First-principles data

compound, space group, system, theory, remark, result, observed
LaFeSnN, P4/nmm, spins ferromagnetic, r²SCAN, -, a-axis length 3.871 Å; unit-cell edge length c 9.929 Å; volumetric mass density 7.309 g cm⁻³; mean nearest-neighbour distance 2.324 Å, -
alpha-SrAl2O4, -, biaxially strained by -1% in the (100) plane, r²SCAN, -, a-axis length 5.207 Å; unit-cell parameter b 8.725 Å; unit-cell edge length c 8.367 Å; volumetric mass density 3.599 g cm⁻³; mean nearest-neighbour distance 1.858 Å; minimum distance from O to its nearest neighbors 1.742 Å, "SrAl2O4 (P21): a = 8.447, b = 8.816, c = 5.163 Å (diffraction, on the paper's own axes)"
SnGe6Se3Te4, "R3m, no. 160", -, r2SCAN+rVV10, -, a-axis length 4.108 Å; unit-cell edge length c 74.30 Å; volumetric mass density 5.973 g cm⁻³; mean nearest-neighbour distance 2.778 Å, -
Y2Pt4ZnGa3, "P-4m2, no. 115", -, r²SCAN, -, a-axis length 4.069 Å; unit-cell edge length c 10.99 Å; volumetric mass density 11.25 g cm⁻³; mean nearest-neighbour distance 2.615 Å; minimum distance from Y to its nearest neighbors 3.090 Å; longest Y–X distance (X = first-shell neighbor) 3.454 Å, -
NbW2S3Se3, "P3m1, no. 156", -, r2SCAN+D3(BJ), -, a-axis length 3.286 Å; unit-cell edge length c 18.86 Å; volumetric mass density 7.473 g cm⁻³; mean nearest-neighbour distance 2.469 Å, -
PdAuSb2, P-3m1, at 1 GPa, r²SCAN, -, a-axis length 4.272 Å; unit-cell edge length c 5.566 Å; volumetric mass density 10.32 g cm⁻³; mean nearest-neighbour distance 2.768 Å; minimum distance from Sb to its nearest neighbors 2.762 Å; longest Sb–X distance (X = first-shell neighbor) 2.907 Å, -
Hf2SnS2Se4, "P3m1, no. 156", -, HSE06+D3, -, a-axis length 3.715 Å; unit-cell edge length c 18.75 Å; volumetric mass density 6.342 g cm⁻³; mean nearest-neighbour distance 2.616 Å; minimum distance from Hf to its nearest neighbors 2.543 Å; longest Hf–X distance (X = first-shell neighbor) 2.667 Å, -
MgCrRh4Ga2, "P4/mmm, no. 123", -, r²SCAN, -, a-axis length 4.261 Å; unit-cell edge length c 6.032 Å; volumetric mass density 9.512 g cm⁻³; mean nearest-neighbour distance 2.600 Å, -
HfCoGa2, "Cmcm, no. 63", biaxially strained by +1% in the (100) plane, r²SCAN, -, a-axis length 3.953 Å; unit-cell parameter b 9.495 Å; unit-cell edge length c 6.415 Å; volumetric mass density 10.40 g cm⁻³; mean nearest-neighbour distance 2.485 Å; minimum distance from Co to its nearest neighbors 2.419 Å, -
K6Fe2O5, "Cm, no. 8", uniaxial strain ∥ [001]: -0.8%, HSE06, doubtful: the cell may not be fully relaxed, a-axis length 6.919 Å; unit-cell parameter b 11.50 Å; mean nearest-neighbour distance 2.232 Å; minimum distance from O to its nearest neighbors 1.848 Å; longest O–X distance (X = first-shell neighbor) 1.887 Å; average lateral strain 0.180 %, -
Zr5Cu3, "P4/mmm, no. 123", biaxially strained by +1.5% in the (001) plane, r²SCAN, -, a-axis length 3.258 Å; unit-cell edge length c 14.32 Å; volumetric mass density 7.066 g cm⁻³; mean nearest-neighbour distance 2.849 Å; minimum distance from Zr to its nearest neighbors 2.823 Å; longest Zr–X distance (X = first-shell neighbor) 3.403 Å, -
MnCuZn6, "P4/mmm, no. 123", -, PBEsol, -, a-axis length 3.881 Å; unit-cell edge length c 6.998 Å; volumetric mass density 8.046 g cm⁻³; mean nearest-neighbour distance 2.607 Å; minimum distance from Zn to its nearest neighbors 2.601 Å; longest Zn–X distance (X = first-shell neighbor) 2.744 Å, -